Simulation summary

With r2SCAN, we obtain for P(i) in C2Zr3 (R-3m, No. 166) (remark: for that concentration alone) a P–host binding energy for a single guest atom of 2.67 eV.
With PBEsol, we obtain for B2Ir5Sc2Ti (P4/mbm, No. 127) a shear modulus of elasticity of 133 GPa and a Young's modulus of 341 GPa.
Calculations on Fe(i) in AlGaP2 (P-4m2, No. 115) with the study of a defect in DD-RSH-CAM (on r2SCAN's structures) yield a min(E_T − E_V, E_C − E_T) for the deepest defect level in DD-RSH-CAM of 0.98 eV.
With QSGW with the vertex, we obtain for HgCd2Se3 (Cc) a vertex-corrected QSGW band gap of 1.27 eV and a minimum direct band gap from QSGW with vertex corrections of 1.27 eV.
With evGW0 from r2SCAN, we obtain for hexagonal GST-147 a minimum direct band gap (evGW0) of 0.67 eV.
Calculations on cubic calcium metasilicate perovskite (Pm-3m, No. 221) with r2SCAN yield an electronic part of the relative permittivity at the r²SCAN level of 3.55.
With r2SCAN, we obtain for Hg2KPd3 (P6/mmm, No. 191) a net spin moment of 0.00 μ_B/atom.
With r2SCAN, we obtain for D022-Ga3Ti (I4/mmm, No. 139) (non-spin-polarized) a theoretical density of 6.91 g/cm^3, a cohesive energy of 3.70 eV/atom and a total density of states (TDOS) at E_F of 0.328 per eV per atom.
Calculations on Mn(Ti) in O8Sr2Ti3 (C2/m, No. 12) with the study of a defect (r2SCAN, against HSE06's band edges) yield a formation energy of the defect with the Fermi level at mid-gap, under growth conditions that favour it of -0.30 eV and a defect formation energy E_f (most stable site, E_F at mid-gap, growth conditions favoring the defect) of -0.30 eV.
Calculations on BiCuP2S6 (P-1, No. 2) with r2SCAN+rVV10 yield a V/N of 21.6 A^3/atom.
With vdW-DF-cx, we obtain for the (001) face of Ta2Te (P4/nmm, No. 129) a γ_surf of 0.28 J m-2.
With r2SCAN, against HSE06's band edges, we obtain for Tl(Pb) in PZT 50/50 (I4mm, No. 107) a donor CTL below the CB minimum of 2.71 eV, a depth of the defect's deepest level from the nearer band edge of 0.69 eV and a dopant acceptor level above the VBM of 0.69 eV.
With r2SCAN, we obtain for the (010) face of Ni2RuSc8 (C2/m, No. 12) (non-spin-polarized) a γ_surf of 1.46 J m-2.
With PBEsol, we obtain for AlGaSb2 (R3m, No. 160) a shear modulus of elasticity of 30 GPa and a Young's modulus of 76 GPa.
Calculations on β-silver(I) molybdate with an optimally tuned hybrid with spin-orbit coupling yield a theoretical E_g of 5.00 eV. In experiments on it, the optical gap is 3.38 eV (the highest of five samples, the lowest being 3.30 eV, at an unstated temperature, by diffuse reflectance, on a powder).
Calculations on tin(II) hydrogen phosphate (P2_1/c, No. 14) with r2SCAN+rVV10 yield a shear modulus of elasticity of 17 GPa and a Young's modulus of 44 GPa.
With r2SCAN+rVV10, we obtain for the (113) face of NbW (Cmmm, No. 65) a γ_surf of 3.53 J m-2.
Calculations on CuGaSSe (Cc, No. 9) with r2SCAN yield a theoretical E_g of 0.90 eV. As measured, CuGaSSe (I-42d) has an optical gap of 1.92 eV (absorption).
Calculations on Zn8Ta7SbO28 (Cm) with DD-r2SCANH with spin-orbit coupling yield a theoretical E_g of 6.05 eV.
With HSE06, we obtain for Ag2MgGeO4 (I-4) (remark: the crystal is unstable) an O2 release energy of 0.07 eV per molecule.
Calculations on TlSr7Mg16O24 (Fmmm) with r2SCAN yield a V/N of 12.2 A^3/atom.
Calculations on the (301) face of Au4Cu5 (I4/mmm, No. 139) with r2SCAN yield a work function of 5.00 eV.
Calculations on the (001) face of Ga2Ge3Mg3 (Pnma, No. 62) (alternative slab cut) with r2SCAN yield a work function of 3.79 eV.
With r2SCAN, we obtain for In3ZnZr2 (I4_1md, No. 109) a net spin moment of 0.00 μ_B/atom.